{"compound": "CuAu-I AlGaAs2", "method": "PBE0@PBE", "calculated bandgap energy [eV]": 2.46}
{"compound": "Hg2La", "space_group": "#191", "method": "WC", "mean density of states in a window of roughly ±0.2 eV centred on E_F [states/eV per atom]": 0.697, "mean Fermi velocity ⟨v_F⟩ [10⁵ m/s]": 5.456}
{"compound": "MoCl6", "space_group": "#229", "method": "r2SCAN+rVV10", "calculated bandgap energy [eV]": 1.49}
{"compound": "GaSc2N3", "space_group": "#164", "system": "biaxially strained by +2.4% in the (0001) plane", "method": "PBEsol", "hole eff. mass (directional harmonic avg.) [m_e]": 0.623, "strain energy [meV per atom]": 18.22, "average of the two in-plane principal stresses (tension taken as positive) [GPa]": 11.08}
{"compound": "cooperite (platinum(II) sulfide)", "system": "under +3.6% shear between [110] and [001]", "method": "HSE06@PBE", "calculated minimum vertical band gap [eV]": 1.587, "experimental value": "unstrained PtS (tetragonal, B17, P42/mmc): optical gap = 0.8 eV (polycrystal)"}
{"compound": "Ga", "space_group": "I-43d", "method": "r²SCAN", "cell parameter a [angstrom]": 5.979, "mass per unit volume [g/cm3]": 6.501, "mean nearest-neighbor separation [angstrom]": 2.796, "experimental value": "Ga (alpha (A11), Cmce): density = 5.91 g/cm³"}
{"compound": "half-Heusler TiPtSn", "space_group": "F-43m", "method": "PET-OMat-S (machine-learned potential)", "cell volume per atom [Å³ per atom]": 20.2, "experimental value": "volume = 19.48 Å³/atom (diffraction)"}
{"compound": "In3NAs2", "space_group": "#119", "method": "PBE+D3(BJ)", "calculated bandgap energy [eV]": 0.00}
{"compound": "PbSi2", "space_group": "C2/m", "method": "MACE-MPA-0 (machine-learned potential)", "cell volume per atom [Å³ per atom]": 26.3}
{"compound": "GaAl2LuO6", "space_group": "#146", "method": "LDA", "hole eff. mass (directional harmonic avg.) [m_e]": 3.006}
{"compound": "ZnGeN2 (zinc germanium nitride)", "space_group": "#46", "method": "r²SCAN", "cell volume per atom [Å³ per atom]": 13.4, "experimental value": "ZnGeN2 (Pna21): volume = 11.40 Å³/atom (diffraction)"}
{"compound": "GaInNAs", "space_group": "#6", "method": "PBEsol", "enthalpy of formation [eV atom⁻¹]": -0.12}
{"compound": "SnGeSi2O8", "space_group": "Amm2", "method": "r²SCAN", "remark": "doubtful: it includes the strain energy of another functional's geometry", "relative energy vs. Pmmm ordering [meV per atom]": -7.025}
{"compound": "CoCrAs", "space_group": "#129", "method": "LDA", "cell volume per atom [Å³ per atom]": 12.0}
{"compound": "Ir2Mn5Mo", "space_group": "#38", "system": "biaxially strained by +0.8% in the (010) plane", "method": "MACE-MPA-0 (machine-learned potential)", "cell volume per atom [Å³ per atom]": 12.9}
{"compound": "Y2ScAlO6", "space_group": "P-6m2", "method": "WC", "calculated bandgap energy [eV]": 3.06}